Calculated properties

With PBE+D3(BJ), we obtain for an Ag(Zn) center in ZnSiSb2 in R3m (1/7 substitution) a lattice constant a of 4.272 Å, a cell parameter along the c axis of 20.96 Å, a doped-site bond distance d_avg, averaged over the 4 nearest neighbours of 2.637 Å and a per-atom volume change ΔV/V0 of 0.614 %. Calculations on NiSe in P4/nmm with PBE+D3(BJ) yield a lattice constant a of 3.592 Å, a cell parameter along the c axis of 5.168 Å, a ρ_calc of 6.856 g/cm³, an average nearest-neighbor distance of 2.357 Å and a mean spacing of neighbouring layers of 5.168 Å. Measurements on NiSe (phase not stated) find a density of 7.2 g/cm³ (300 K). With r2SCAN, we obtain for a Cl(S) center (site 2 of 3) in ordered Sr0.2Ca0.8S in R-3m (1/15 substitution) a lattice constant a of 4.078 Å, a cell parameter along the c axis of 49.98 Å, a doped-site bond distance d_avg, averaged over the 6 nearest neighbours of 2.980 Å and a per-atom volume change ΔV/V0 of -0.248 %. With PBE+D3(BJ), we obtain for a Bi(Te) center (next to 3 Zr) in ZrSnTe4 in P-3m1 (6.25% Bi doping) a lattice constant a of 4.001 Å, a cell parameter along the c axis of 12.85 Å, a doped-site bond distance d_avg, averaged over the 3 nearest neighbours of 3.079 Å and a per-atom volume change ΔV/V0 of -0.701 %. With PBE, we obtain for CdHgAsI in R3m a lattice constant a of 4.591 Å, a cell parameter along the c axis of 23.23 Å, a ρ_calc of 6.049 g/cm³, an average nearest-neighbor distance of 2.723 Å and a shortest interatomic distance d_min of 2.548 Å. Calculations on a Bi(Sn) center (site 2 of 6) in AuCuSn2 in P3m1 (16.7% Bi doping) with PBEsol yield a lattice constant a of 4.275 Å, a cell parameter along the c axis of 15.80 Å, a doped-site bond distance d_avg, averaged over the 6 nearest neighbours of 2.828 Å and a per-atom volume change ΔV/V0 of 2.418 %. With PBEsol, we obtain for DyMn2Si2 in I4/mmm a lattice constant a of 3.852 Å, a cell parameter along the c axis of 10.14 Å, a ρ_calc of 7.253 g/cm³, an average nearest-neighbor distance of 2.461 Å and a shortest interatomic distance d_min of 2.330 Å. As measured, DyMn2Si2 (I4/mmm) has a = 3.923, c = 10.453 Å (ThCr2Si2 type, powder, X-ray diffraction). With LDA, we obtain for Tl4TiSnF12 in P-3m1 a lattice constant a of 5.823 Å and a cell parameter along the c axis of 9.245 Å. With PBE, we obtain for germanium nitride in I-43d a lattice constant a of 6.874 Å, a ρ_calc of 5.602 g/cm³, an average nearest-neighbor distance of 1.864 Å and an average distance between Ge and its 4 nearest neighbours of 1.864 Å. Measurements on Ge3N4 (phase not stated) find a density of 5.2 g/cm³. Calculations on LaOH in P4/nmm with PBE yield a lattice constant a of 8.095 Å, a cell parameter along the c axis of 5.725 Å, a ρ_calc of 5.521 g/cm³, an average nearest-neighbor distance of 2.454 Å and an average distance between La and its 8 nearest neighbours of 2.486 Å. Measurements on it find a = 8.076, c = 5.726 Å (synchrotron X-ray powder diffraction). Calculations on a P(As) center in tantalum arsenide in I4_1md (1/18 substitution) with PBEsol yield a lattice constant a of 3.422 Å, a cell parameter along the c axis of 11.62 Å, a doped-site bond distance d_avg, averaged over the 6 nearest neighbours of 2.549 Å and a per-atom volume change ΔV/V0 of -0.552 %. Calculations on a Sb(Ge) center in ordered Sn0.5Ge0.5 in P6_3mc (5.56% Sb doping) with PBE yield a lattice constant a of 4.421 Å, a cell parameter along the c axis of 7.184 Å, a doped-site bond distance d_avg, averaged over the 4 nearest neighbours of 2.881 Å and a per-atom volume change ΔV/V0 of 1.889 %. With PBEsol, we obtain for CoNiCu in I4mm a lattice constant a of 2.465 Å, a cell parameter along the c axis of 10.57 Å, a ρ_calc of 9.365 g/cm³, an average nearest-neighbor distance of 2.428 Å and a shortest interatomic distance d_min of 2.410 Å. Calculations on ordered In0.25Ga0.25Al0.5N in I-4 with PBE yield a lattice constant a of 4.606 Å, a cell parameter along the c axis of 9.129 Å, a ρ_calc of 5.050 g/cm³, an average nearest-neighbor distance of 1.950 Å and a shortest interatomic distance d_min of 1.906 Å. Calculations on a Ta(Ti) center in cubic strontium titanate in Pm-3m (1/8 substitution) with PBEsol yield a lattice constant a of 3.914 Å, a doped-site bond distance d_avg, averaged over the 6 nearest neighbours of 1.965 Å and a per-atom volume change ΔV/V0 of 1.415 %. With PBE, we obtain for a Cu(Zn) center (site 1 of 2) in ordered Mg0.25Zn0.75O in Amm2 (1/12 substitution) a lattice constant a of 3.269 Å, a cell parameter along the b axis of 7.948 Å, a cell parameter along the c axis of 7.942 Å, a doped-site bond distance d_avg, averaged over the 4 nearest neighbours of 2.019 Å and a per-atom volume change ΔV/V0 of -0.005 %.